Simulation summary

MACE-MPA-0 (machine-learned potential) predicts that Cd1 Hg2 Te3 (No. 21) has an incompressibility of 36 GPa.

DFT-PBEsol predicts that NbP (I41md) has an incompressibility of 202 GPa. Measurements on it find a bulk modulus of 207 GPa (synchrotron XRD in a diamond anvil cell).

CHGNet 0.3.0 (machine-learned potential) predicts that face-centered cubic Co has an incompressibility of 121 GPa. Measurements on it find a bulk modulus of 182 GPa (300 K).

SevenNet-l3i5 (machine-learned potential) gives Al7P3As4 (C2) an incompressibility of 77 GPa.

SevenNet-l3i5 (machine-learned potential) predicts that BiRuAl2O6 (R3) has an incompressibility of 163 GPa.

PET-OMat-S (machine-learned potential) predicts that Ni1 S1 (No. 225) has an incompressibility of 119 GPa. Measurements on Ni1 S1 (phase not stated) find a bulk modulus of 156 GPa.

DFT-PBEsol predicts that wurtzite CdTe (No. 186) has an incompressibility of 43 GPa. In the lab, CdTe (F-43m) shows a bulk modulus of 42.1 GPa.

PET-OMAD-S (machine-learned potential) predicts that C1 Si9 (No. 119) has an incompressibility of 101 GPa.

SevenNet-0+D3(BJ) (machine-learned potential) gives ordered AlP₀.₂As₀.₈ (No. 160) an incompressibility of 79 GPa.

DFT-PBEsol gives B3 BeS an incompressibility of 97 GPa. Experiment gives BeS (F-43m) a bulk modulus of 105 GPa.

DFT-PBEsol predicts that cadmoselite (CdSe) has an incompressibility of 52 GPa. In the lab, it shows a bulk modulus of 53 GPa (wurtzite).

PBE+D3(BJ) predicts that ReSSe (P63mc) has an incompressibility of 55 GPa.

DFT-PBEsol gives fluorite-type CuAl₂ an incompressibility of 104 GPa. Experiment gives CuAl2 (I4/mcm) a bulk modulus of 117 GPa (powder, equation of state fit).

PET-OMat-S (machine-learned potential) predicts that Ge4 Ni2 Pd1 Ru1 (No. 6) has an incompressibility of 136 GPa.

SevenNet-l3i5 (machine-learned potential) predicts that O4 Sc2 Zn1 (No. 227) has an incompressibility of 144 GPa.

PET-OMat-S (machine-learned potential) predicts that Ga1 Nb8 Ni2 Si1 (No. 89) has an incompressibility of 177 GPa.